DFT results

## tetragonal barium indium tantalate (Ba2InTaO6) (space group P4/mmm, No. 123)
PBEsol results
remark: without LO-TO splitting
highest-frequency Γ mode without LO–TO splitting: 751 cm-1

## rhombohedral Zn2SSe (space group R3m, No. 160)
PBEsol results
remark: without LO-TO splitting
highest-frequency Γ mode without LO–TO splitting: 301 cm-1

## AlB2N2P (space group Cm), -1.5% uniaxial strain along [001]
PET-MAD-S 1.6+D3(BJ) (machine-learned potential) results
remark: without LO-TO splitting
highest-frequency Γ mode without LO–TO splitting: 1400 cm-1

## monoclinic SnCdI4 (space group C2/m, No. 12)
LDA results
remark: without LO-TO splitting
highest-frequency Γ mode without LO–TO splitting: 146 cm-1

## trigonal Zn3CdO4 (space group P3m1, No. 156), +1.5% [0001] uniaxial strain
PBEsol results
remark: without LO-TO splitting
highest-frequency Γ mode without LO–TO splitting: 560 cm-1

## trigonal Ga3P2As (space group P3m1, No. 156), fixed In3P2As cell
GFN1-xTB (tight binding) results
remark: without LO-TO splitting
highest-frequency Γ mode without LO–TO splitting: 260 cm-1

## orthorhombic ZrAg2BaTe4 (space group Cmm2, No. 35), +2% [100] uniaxial strain
SevenNet-l3i5 (machine-learned potential) results
remark: without LO-TO splitting
highest-frequency Γ mode without LO–TO splitting: 228 cm-1

## ZrS2, sheet
GFN1-xTB (tight binding) results
remark: without LO-TO splitting
highest-frequency Γ mode without LO–TO splitting: 341 cm-1

## rhombohedral ZnPbTe2 (space group R-3m, No. 166)
LDA results
remark: without LO-TO splitting
highest-frequency Γ mode without LO–TO splitting: 130 cm-1

## tetragonal Sn2CGe (space group P-4m2, No. 115)
LDA results
remark: without LO-TO splitting
highest-frequency Γ mode without LO–TO splitting: 494 cm-1

## rhombohedral Pb2SSe (space group R-3m, No. 166), under biaxial strain of +1% in the (0001) plane
PET-MAD-S 1.6 (machine-learned potential) results
remark: without LO-TO splitting
highest-frequency Γ mode without LO–TO splitting: 187 cm-1

## zinc-blende SiGe (space group F-43m, No. 216), +2.4% biaxial strain parallel to (110), zero out-of-plane strain
Tersoff (force field) results
remark: without LO-TO splitting
highest-frequency Γ mode without LO–TO splitting: 427 cm-1
experiment: Si0.5Ge0.5 (diamond-type random alloy, Fd-3m): highest zone-centre phonon 490 cm⁻¹ (film, 300 K, Raman scattering)

## sulvanite-type copper niobium selenide
PBE results
remark: without LO-TO splitting
highest-frequency Γ mode without LO–TO splitting: 305 cm-1

## Rb2NaBiF6 (space group P4/mmm), on the lattice of Cs2NaBiF6
PET-MAD-S 1.6 (machine-learned potential) results
remark: without LO-TO splitting
highest-frequency Γ mode without LO–TO splitting: 433 cm-1

## alpha-tantalum hemicarbide (space group P-3m1, No. 164)
PET-MAD-S 1.6 (machine-learned potential) results
remark: without LO-TO splitting
highest-frequency Γ mode without LO–TO splitting: 608 cm-1

## tetragonal BiNaF2Br2 (space group P4mm, No. 99)
SevenNet-l3i5 (machine-learned potential) results
remark: without LO-TO splitting
highest-frequency Γ mode without LO–TO splitting: 263 cm-1